Simulation summary

Task: estimate the evGW0@r²SCAN result for Bi3O4Br (P4/mmm).
Answer: computed band gap 1.70 eV

Q: What does DFT-LDA give for Ag2CdGeSe2Te2 (C2)?
A: The wavenumber of the lowest-lying optical phonon at the Brillouin zone centre (negative if imaginary) is 29.67 1/cm.

Q: What does r²SCAN+SOC give for W3Zn2CdIn6 (Fmmm) (cell parameters taken from W3Zn2CdAl6)?
A: The DOS near EF (about ±0.4 eV) is 0.133 states/eV per atom.

Q: What does DFT-LDA give for HfRhIrSn (F-43m)?
A: The formation energy per atom is -0.69 eV/atom.

Q: What does vdW-DF-C09 give for FeCoSn4 (I422) (remark: doubtful: it includes the strain energy of another functional's geometry)?
A: The ΔE_mix vs. I4/mcm FeSn2 and I4/mcm CoSn2 is 26.98 meV/atom.

Task: estimate the HSE06 hybrid DFT result for TiNb2Mn3 (P4/mmm).
Answer: net magnetic moment μ 0.01 μ_B/atom

In experiments on unstrained Pb3O4 (minium, P42/mbc), the highest zone-centre phonon is 548 cm⁻¹ (powder, 295 K, micro-Raman).
Task: estimate the r2SCAN meta-GGA result for Pb3O4 (Pbam) ((100) plane strained biaxially by -0.75%) (remark: without LO-TO splitting).
Answer: highest optical phonon frequency at Γ 521 1/cm

Q: What does r²SCAN-L give for β-CoGa?
A: The computed band gap is 0.00 eV.